Crystal & Space group & System & lab value & Method & Remark & Volume [Å³ per atom] \\
\hline
ZrSSe & Pnma, no. 62 & - & - & hybrid DFT (HSE06) & - & 22 \\
La2FeAlO6 & I4/m & +3% biaxial strain in the (001) plane & - & hybrid DFT (HSE06) & not the ground state & 12 \\
BeHg3TeS3 & R3m & -1.6% uniaxial strain along [1-100] & - & hybrid DFT (HSE06) & - & 25 \\
K$_{3}$H$_{2}$Br & P$\bar{3}$m1, no. 164 & - & - & rSCAN & - & 27 \\
ZnCd$_{3}$SSe$_{2}$Te & Cm, no. 8 & uniaxial strain ε = +3% along [010] & - & DFT (PBEsol) & - & 27 \\
β-cristobalite-type germanium oxide & I$\bar{4}$2d, no. 122 & uniaxial strain ε = -1.2% along [001] & unstrained GeO2 (P42/mnm): volume = 9.22 Å³/atom (diffraction) & hybrid DFT (HSE06) & - & 17 \\
ScZn$_{2}$Sb & I4/mmm, no. 139 & - & - & DFT (PBEsol) & - & 19 \\
palladium & Fm$\bar{3}$m, no. 225 & - & volume = 14.71 Å³/atom (diffraction) & hybrid DFT (HSE06) & - & 15 \\
Ba$_{2}$Ag$_{5}$BiS$_{6}$ & C2/m, no. 12 & - & - & PET-MAD-S 1.6+D3(BJ) (machine-learned potential) & - & 23 \\
titania(B) & - & uniaxial strain ε = +1.5% along [001] & unstrained TiO2 (P42/mnm): volume = 10.40 Å³/atom (diffraction) & rigid-ion Morse (force field) & doubtful: it relaxed to a cell whose proportions differ from the given one's by over 8% & 12 \\
Hf$_{4}$PbGe & I422, no. 97 & - & - & hybrid DFT (HSE06) & - & 21 \\
Ti2Fe3P2 & R3m & - & - & PET-OMat-S (machine-learned potential) & - & 12 \\
Pb$_{4}$S$_{2}$SeTe & P4mm, no. 99 & uniaxial strain ε = +1.5% along [100] & - & rev-vdW-DF2 & - & 31 \\
BaZn$_{2}$Sn & R$\bar{3}$m, no. 166 & - & - & DFT (r2SCAN) & - & 27 \\
Ba8Ge2AsP & I4/mmm & - & - & mBEEF & - & 41 \\
Mg$_{2}$PbZnSe$_{4}$ & I$\bar{4}$2m, no. 121 & - & - & B1WC & - & 27 \\
CaSn$_{2}$S$_{3}$ & I4/mmm, no. 139 & uniaxial strain ε = +0.5% along [100] & - & vdW-DF3-opt2 & - & 24 \\
HgZn$_{4}$Se$_{3}$Te$_{2}$ & R3m, no. 160 & - & - & PET-MAD-S 1.6 (machine-learned potential) & - & 26 \\
MgHgS$_{2}$ & P$\bar{4}$m2, no. 115 & - & - & DFT (PBEsol) & - & 24 \\
Hf$_{3}$TiC$_{4}$ & P4/mmm, no. 123 & - & - & PET-MAD-S 1.6 (machine-learned potential) & - & 12 \\
L10 iron platinum & - & at p = 12 GPa & FePt (P4/mmm) at ambient pressure: volume = 13.80 Å³/atom (diffraction) & MACE-MPA-0 (machine-learned potential) & - & 13 \\
CdZnSeTe & R3m, no. 160 & - & - & DFT (PBEsol) & - & 28 \\
CaInGeH & P3m1, no. 156 & - & - & r2SCAN+D3(BJ) & - & 20 \\
Sr$_{2}$HgO$_{2}$Cl$_{2}$ & C2/m, no. 12 & -1% (001) biaxial strain & - & DFT (PBEsol) & - & 21 \\
bcc tungsten & - & uniaxial strain ε = -0.5% along [111] & unstrained W (Im-3m): volume = 15.85 Å³/atom (diffraction) & PET-OMat-S (machine-learned potential) & - & 16 \\
α-Bi$_{2}$SeO$_{5}$ & - & -0.8% (100) biaxial strain & unstrained Bi2SeO5 (Aem2): volume = 15.91 Å³/atom (293 K, diffraction) & r2SCAN+D3(BJ) & - & 16 \\
ZrHfS$_{3}$Te & P3m1, no. 156 & -1% (0001) biaxial strain & - & DFT (LDA) & - & 23 \\
Hf$_{4}$SnC$_{2}$Se & P$\bar{6}$m2, no. 187 & - & - & vdW-DF & - & 17 \\
MgCdZn$_{3}$S$_{5}$ & R3m, no. 160 & - & - & BEEF-vdW & - & 22 \\
WC-type molybdenum monocarbide & - & -1% (0001) biaxial strain & - & hybrid DFT (HSE06) & - & 10 \\
Sc$_{2}$TaRu$_{3}$Si$_{3}$ & Amm2, no. 38 & - & - & DFT (r2SCAN) & - & 15 \\
Ni2SiO4 & Fd-3m & +0.8% biaxial strain in the (110) plane & unstrained Ni2SiO4 (Fd-3m): volume = 9.30 Å³/atom (296 K, diffraction) & hybrid DFT (HSE06) & - & 9 \\